With PET-OMat-S (machine-learned potential), we obtain for HgCd5Se2Te4 in P3m1 a bulk modulus B of 37 GPa. With SevenNet-0 (machine-learned potential), we obtain for TaWMo2 in Fm-3m a bulk modulus B of 253 GPa. Calculations on In8P3As5 in R3m with PET-MAD-S 1.6+D3(BJ) (machine-learned potential) yield a bulk modulus B of 61 GPa. With PBEsol, we obtain for Cd4Hg2SeS5 in P3m1 a bulk modulus B of 59 GPa. Calculations on L12 NbRu3 with PBE yield a bulk modulus B of 275 GPa. With PBE+D3(BJ), we obtain for ReSTe in P63mc a bulk modulus B of 59 GPa. Calculations on HfTaTi2O8 in Cmmm with SevenNet-l3i5 (machine-learned potential) yield a bulk modulus B of 203 GPa. Calculations on ScCu in Pm-3m (keeping the ScAg lattice) with r2SCAN yield a bulk modulus B of 44 GPa. Calculations on epsilon-InSe in P-6m2 with PBEsol+D3(BJ) yield a bulk modulus B of 40 GPa. In experiments on InSe (3-layer polytype, R3m), the bulk modulus is 24 GPa (single crystal, single-crystal X-ray diffraction under pressure). Calculations on Ag2PdSn in Pm with SevenNet-l3i5 (machine-learned potential) yield a bulk modulus B of 95 GPa. Calculations on NiNbSi2 in Pmmm with MACE-MPA-0 (machine-learned potential) (remark: doubtful: it relaxed to a cell whose proportions differ from the given one's by over 8%) yield a bulk modulus B of 196 GPa. Calculations on NbTeF2 in P4/mmm with SevenNet-l3i5 (machine-learned potential) yield a bulk modulus B of 84 GPa. Calculations on cubic ZrN with PBE yield a bulk modulus B of 250 GPa. Experimentally, it has a bulk modulus of 248 GPa. With SevenNet-l3i5 (machine-learned potential), we obtain for MnCoTe2 in Pmma a bulk modulus B of 130 GPa. Calculations on rock-salt NbC in Fm-3m with PBEsol yield a bulk modulus B of 322 GPa. In the lab, it shows a bulk modulus of 307 GPa (initial value from lattice parameter compression, shock-based marker pressure scale, high-pressure X-ray diffraction). With PET-MAD-S 1.6 (machine-learned potential), we obtain for ordered Cd0.75Zn0.25Te in Pm a bulk modulus B of 40 GPa. Calculations on Al3P2As in I-4m2 with PBE+D3(BJ) yield a bulk modulus B of 83 GPa. Calculations on In2GaPSb2 in Imm2 with PET-OMat-S (machine-learned potential) yield a bulk modulus B of 45 GPa. Calculations on Ag7Cu5Sn3Sb in Pmm2 with SevenNet-l3i5 (machine-learned potential) yield a bulk modulus B of 85 GPa. With MACE-MPA-0 (machine-learned potential), we obtain for Ni3Ga in Pm-3m a bulk modulus B of 167 GPa. With MACE-MPA-0 (machine-learned potential), we obtain for RhIr3O8 in P2/m a bulk modulus B of 237 GPa. With SevenNet-l3i5 (machine-learned potential), we obtain for rock salt ErS (remark: not the ground state) a bulk modulus B of 102 GPa. Experimentally, it has a bulk modulus of 101.5 GPa (isothermal, static compression). With rVV10, we obtain for Sn3PtS8 in P-3m1 a bulk modulus B of 41 GPa. With r2SCAN, we obtain for VSi in Fm-3m a bulk modulus B of 145 GPa. Calculations on TbZn2Ga in Fm-3m with MACE-MPA-0 (machine-learned potential) yield a bulk modulus B of 56 GPa. Calculations on L12 PtFe3 with SevenNet-l3i5 (machine-learned potential) yield a bulk modulus B of 161 GPa. Calculations on SnZnS2 in Cm with PBE+D3(BJ) yield a bulk modulus B of 37 GPa. Calculations on RuCo2PdSi8 in P4/mmm with SevenNet-l3i5 (machine-learned potential) (remark: doubtful: it relaxed to a cell whose proportions differ from the given one's by over 8%) yield a bulk modulus B of 160 GPa. With PBEsol, we obtain for TaCo in Pm-3m (remark: not the ground state) a bulk modulus B of 187 GPa. Calculations on HfPtS4 in P2/m with PBE+D3(BJ) yield a bulk modulus B of 41 GPa. With LDA, we obtain for Ga2AlP3 in P3m1 a bulk modulus B of 92 GPa. Calculations on ordered In1.5Al0.5O3 in R3 with PBE yield a bulk modulus B of 163 GPa.